{"compound": "rammelsbergite (NiAs2)", "method": "PET-OMat-S (machine-learned potential)", "V/N [A^3/atom]": 16.6, "experiment": "volume = 16.29 Å³/atom (diffraction)"}